Simulation summary

| Formula | Symmetry | Theory | V/N [Å³/atom] | measured |
|---|---|---|---|---|
| FeNiB (iron nickel boride) | Ima2, #46 | GGA-PBEsol | 8.6 | - |
| D022-TiGa3 | I4/mmm | GGA-PBEsol | 15.3 | volume = 15.67 Å³/atom (diffraction) |
| Hf₂NbC₃ (hafnium niobium carbide) | Immm, #71 | GGA-PBE | 12.1 | - |
| NaGaTe₂ (sodium gallium telluride) | I-42d, #122 | LDA | 32.2 | - |
| ordered Al₀.₃In₀.₅Ga₀.₂As₀.₄Sb₀.₆ | Pm, #6 | PET-MAD-S 1.6 (machine-learned potential) | 29.4 | - |
| Cs2GeF6 | Fm-3m | PET-MAD-S 1.6 (machine-learned potential) | 20.1 | volume = 20.18 Å³/atom (diffraction) |
| CsRbGa2S4 | C2 | SevenNet-0+D3(BJ) (machine-learned potential) | 29.2 | - |
| SnSi2GeO8 | Pm | GGA-PBE | 9.5 | - |
| o-hafnia | Pca2₁, #29 | GGA-PBE | 11.3 | HfO2 (P21/c): volume = 11.53 Å³/atom (diffraction) |
| LiNbO3-type ZnTiO3 | R3c | GGA-PBEsol | 10.2 | - |
| Pt-In-Sn compound PtInSn | Pmmn, #59 | MACE-MPA-0 (machine-learned potential) | 22.8 | - |
| Ta2Se | P4/nmm | MACE-MPA-0 (machine-learned potential) | 21.3 | volume = 18.67 Å³/atom (diffraction) |
| ZrSn2GeO8 | I-4 | MACE-MPA-0 (machine-learned potential) | 11.3 | - |
| rock salt silver(I) chloride | - | PET-OMAD-S (machine-learned potential) | 20.2 | volume = 21.33 Å³/atom (diffraction) |
| ordered Ge₀.₅Si₀.₅O₂ | C222₁, #20 | PET-MAD-S 1.6 (machine-learned potential) | 14.4 | - |
| CuPdSi₂Ge₂ | R3m, #160 | r2SCAN+rVV10 | 16.3 | - |